Simulation summary

| crystal | space group | system | theory | remark | result | experiment |
|---|---|---|---|---|---|---|
| Ga2MgS2Se2 | No. 5 | biaxially strained by +0.75% in the (001) plane | CHGNet 0.3.0 (machine-learned potential) | - | E(ε) − E(0) 0.381 meV per atom; mean in-plane normal stress in the tension-positive convention 0.331 GPa | - |
| beta-GaS | P63/mmc | - | PBE+D3(BJ) | without LO-TO splitting | maximum zone-center phonon frequency (no LO-TO splitting) 359 cm^-1 | highest zone-centre phonon 360 cm⁻¹ (hexagonal layered, 300 K, Raman spectroscopy) |